DFT results

Compound & Symmetry & Case & Theory & Remark & Result & measured \\
\hline
Co3NiSi4 & R3 & -4.5% uniaxial strain along [1-100] & PW91 & - & density of states within about 0.2 eV of the Fermi energy 0.400 states/eV per atom & - \\
PdPtGeSi & Pm & - & MACE-MPA-0 (machine-learned potential) & - & E_f -0.54 eV atom⁻¹ & - \\
Ni8GeSi3 & #6 & -3.6% uniaxial strain along [001] & DFT (PBE) & doubtful & strain energy 9.432 meV atom⁻¹ & - \\
Mn4FeNi5 & #123 & - & DFT (PBE) & - & magnetization M 2.12 Bohr magnetons per atom & - \\
CuH2AsO4 & #33 & - & DFT (PBE) & doubtful: the gap is so narrow that the bands may be inverted & direction-averaged hole mass mh (harmonic mean) 4.050 mₑ & - \\
In2AlP2Sb & #44 & -1% uniaxial strain along [001] & PBE0@PBE & - & computed Eg 1.64 eV & - \\
B20 MnSi & - & - & WC & - & density of states within about 0.2 eV of the Fermi energy 0.664 states/eV per atom; spin polarization near the Fermi level -39.21 %; largest atomic spin magnetic moment 0.943 μB & ordered moment = 0.4 μB (cubic B20, for Mn, 0 K) \\
β-cristobalite SiO2 & I-42d & at 5 GPa & DFT (PBEsol) & doubtful: it relaxed to a cell whose proportions differ from the given one's by over 8% & volume per atom 11.7 Å³ per atom & SiO2 (P3221) at ambient pressure: volume = 12.54 Å³/atom (diffraction) \\
Mg4S3Te & #156 & - & DFT (PBEsol) & - & bulk modulus 50 GPa & - \\
NbMoSe2S2 & #187 & - & rev-vdW-DF2 & - & computed Eg 0.00 eV & - \\
PdCuCoSn & #25 & - & PET-OMat-S (machine-learned potential) & - & volume per atom 14.7 Å³ per atom & - \\
HfSi2CGe2 & #156 & - & PET-OMat-S (machine-learned potential) & - & volume per atom 16.6 Å³ per atom & - \\
KNbO3 & #221 & - & MACE-MPA-0 (machine-learned potential) & - & modulus of rigidity (Hill average) 101.3 GPa; Hill-averaged Young's modulus 250.7 GPa; elastic constant C11 336.6 GPa; elastic constant C12 70.38 GPa; elastic constant C44 84.28 GPa; polycrystalline Poisson's ratio ν (Hill average) 0.237 & C11 = 255 GPa (cubic, high-temperature cubic phase), C12 = 80 GPa (cubic, high-temperature cubic phase), C44 = 90 GPa (cubic, high-temperature cubic phase) \\
VMo3N4 & #164 & - & LAK & - & volume per atom 10.0 Å³ per atom & - \\
Zr5C2N3 & #12 & +0.75% uniaxial strain along [100] & DFT (PBEsol) & - & density of states within about 0.2 eV of the Fermi energy 0.277 states/eV per atom; strain energy 0.890 meV atom⁻¹; uniaxial stress σ (positive in tension) 3.207 GPa & - \\
LiNiO2 & P4/mmm & - & DFT (PBE) & - & D_calc 5.029 g cm⁻³; average nearest-neighbor distance ⟨dNN⟩ 1.920 Å & LiNiO2 (rhombohedral CsCl2I type, R-3m): density = 4.81 g/cm³ \\
Cd2HgSTe2 & #156 & - & DFT (PBEsol) & - & E_f -0.33 eV atom⁻¹ & - \\
TiWO5 & Pm & - & r2SCANh & - & computed min. direct gap 2.579 eV & - \\
Ge2Bi2Te5 & #8 & - & WC & doubtful & computed Eg 0.24 eV & - \\
GaAl2BN4 & #156 & - & PET-MAD-S 1.6 (machine-learned potential) & - & volume per atom 9.6 Å³ per atom & - \\
ReMoO6 & #129 & -1.5% biaxial strain in the (001) plane & r2SCAN meta-GGA & - & density of states within about 0.4 eV of the Fermi energy 0.180 states/eV per atom; half-trace of the in-plane stress tensor (compression negative) -7.667 GPa & - \\
Al3InAs4 & #215 & - & SevenNet-l3i5 (machine-learned potential) & - & volume per atom 25.1 Å³ per atom & - \\
Cs4FeO3 & P-1 & - & r2SCAN meta-GGA & - & largest atomic spin magnetic moment 3.500 μB & - \\
CoAgSi2 & Pmn21 & at 6 GPa & PET-OMat-S (machine-learned potential) & - & volume per atom 13.6 Å³ per atom & - \\